## CuMn2O4 [Imma]
r2SCAN+U results
largest atomic moment: 3.49 μB
size of the spin polarisation at Fermi level: 100 %
lead of parallel spins over the best other order: 20.6 meV per magnetic atom

## Ti11Mo10Al59 [P2/m]
r²SCAN results
remark: the magnetic order is undecided
largest atomic moment: 0.49 μB
magnetisation: 0.01 T
size of the spin polarisation at Fermi level: 5 %
lead of parallel spins over the best other order: -1 meV per magnetic atom

## Hf4TiN4 [I4/m]
r²SCAN results
remark: the magnetic order is undecided
largest atomic moment: 0.30 μB
magnetisation: 0.00 T
size of the spin polarisation at Fermi level: 0.00 %
lead of parallel spins over the best other order: 0.0 meV per magnetic atom

## Gd4NiHf2O12 [P1]
r²SCAN results
remark: the magnetic order is undecided
largest atomic moment: 6.81 μB
magnetisation: 0.09 T
lead of parallel spins over the best other order: -8 meV per magnetic atom

## Ag16Hg7AlRuSi7O32 [Cmm2]
r²SCAN results
remark: the magnetic order is undecided
largest atomic moment: 1.75 μB
magnetisation: 0.04 T
lead of parallel spins over the best other order: -1 meV per magnetic atom

## Mg11PdW12O48 [P2]
r2SCANh results
remark: the magnetic order is undecided
largest atomic moment: 1.32 μB
magnetisation: 0.03 T

## RhV3S4 [C2/m]
r²SCAN results
largest atomic moment: 2.24 μB
magnetisation: 0.00 T

## CoRuAlSi [P4mm]
r²SCAN results
remark: the magnetic order is undecided
largest atomic moment: 0.69 μB
magnetisation: 0.12 T
size of the spin polarisation at Fermi level: 23 %
lead of parallel spins over the best other order: 2 meV per magnetic atom

## PbPd7BrF15 [R3]
r2SCAN0 results
remark: the magnetic order is undecided
largest atomic moment: 1.54 μB

## BaYbS2 [R-3m]
r2SCAN+rVV10 results
remark: the magnetic order is undecided
largest atomic moment: 0.12 μB
magnetisation: 0.01 T
lead of parallel spins over the best other order: 3 meV per magnetic atom

## CaMn2O4 [P-6]
r2SCAN+U results
largest atomic moment: 3.36 μB
magnetisation: 0.00 T
lead of parallel spins over the best other order: -37 meV per magnetic atom
observed: CaMn2O4 (orthorhombic, Pbcm): ordered moment = 3.6 μB (for Mn, 4.2 K)

## Mn2Ir2Au2Al [I4/mmm]
r²SCAN results
largest atomic moment: 3.92 μB
magnetisation: 0.00 T
size of the spin polarisation at Fermi level: 0.00 %
lead of parallel spins over the best other order: -130.8 meV per magnetic atom

## LiY7Cu16O32 [P2]
B3LYP results
largest atomic moment: 0.67 μB
magnetisation: 0.00 T
lead of parallel spins over the best other order: -1 meV per magnetic atom

## CuV2O6 [C2/c]
r2SCAN+U results
remark: the magnetic order is undecided
largest atomic moment: 0.66 μB
magnetisation: 0.09 T
lead of parallel spins over the best other order: 0.0 meV per magnetic atom
observed: CuV2O6 (triclinic, P-1): ordered moment = 0.72 μB (for Cu, 0 K, powder neutron diffraction with NMR extrapolation)

## MgV3O8 [P21/c]
r2SCAN+U results
remark: the magnetic order is undecided
largest atomic moment: 0.70 μB
magnetisation: 0.08 T
lead of parallel spins over the best other order: 0.0 meV per magnetic atom

## Fe3Al3Si2 [P-1]
r²SCAN results
largest atomic moment: 0.83 μB
magnetisation: 0.00 T
size of the spin polarisation at Fermi level: 0.00 %
lead of parallel spins over the best other order: -16 meV per magnetic atom